Calculated properties

ordered Sn0.5Si3.5C in Cm, (001)-plane biaxial strain: +1.6%, cell clamped out of plane
functional: HSE06
remark: doubtful
computed bandgap: 0.4 eV

Hf3SiO in Cmcm
functional: BEEF-vdW
computed bandgap: 0.0 eV

MgVO3 in Cmcm, -1% biaxial strain in the (010) plane
functional: rSCAN
R(589 nm): 15.16 %
n at 589 nm: 2.230
extinction coefficient κ (λ = 589 nm): 0.286
n at 193 nm: 1.957
extinction coefficient κ (λ = 193 nm): 0.902

Mg5PdIn2 in I4/mmm, -0.5% equibiaxial strain in (001)
functional: mBEEF
remark: doubtful
electronic DOS in a window of about ±0.2 eV centered on the Fermi energy: 0.315 states/eV per atom

HCl in Fm-3m, at 1.5 GPa
functional: HSE06
remark: doubtful: it includes the strain energy of another functional's geometry
enthalpy relative to the Pnma phase: 1350 meV per atom

Cu3Au-type PtCu3
functional: HSE06
atomic volume: 13 Å³ per atom

CoPt3 in Pm-3m, -1% equibiaxial strain in (110)
functional: r2SCAN
remark: doubtful: the cells may be in different spin or electronic states, so their differences needn't come from the stated change
electronic DOS in a window of about ±0.2 eV centered on the Fermi energy: 0.768 states/eV per atom
mean Fermi velocity ⟨v_F⟩: 4.249 10⁵ m/s
spin polarization around the Fermi energy: -12.87 %
largest local magnetic moment (spin contribution): 2.268 μB
strain-induced change in total energy: -63.38 meV per atom
average in-plane normal stress (+ tensile, − compressive): -4.271 GPa
experimental value: unstrained CoPt3 (L1_2 ordered, Pm-3m): ordered moment 1.64 μB (for Co, bulk, chemically ordered, polarized neutron scattering)

LaIr2In2 in I4/mmm
functional: HSE06
lowest zone-center optical phonon frequency (negative if imaginary): 35.47 cm^-1

manganese tetraboride in Immm, +1.2% equibiaxial strain in (100)
functional: PBEsol+DMFT
maximum long-time d-shell magnetic moment in the paramagnetic phase: 0.451 μB
highest instantaneous on-site magnetic moment of the d electrons: 1.803 μB
effective mass enhancement: 1.905

triple perovskite barium nickel niobate, -2.25% [11-20] uniaxial strain
functional: HSE06
largest local magnetic moment (spin contribution): 1.741 μB
experimental value: unstrained Ba3NiNb2O9 (P-3m1): ordered moment 1.81 μB (for Ni, 2 K, neutron powder diffraction)

ZrRu2N in P4/nmm
functional: HSE06
magnetic moment: 0.3 μB/atom

Se2F in C2/m
functional: SevenNet-l3i5+D3(BJ) (machine-learned potential)
incompressibility: 33 GPa